In experiments on CO2 (Pa-3) at ambient pressure, the volume is 14.82 Å³/atom (150 K, diffraction).
Q: What does rev-vdW-DF2 give for CO2 in Pnma (at 0.5 GPa)?
A: The volume is 14 Å^3/atom.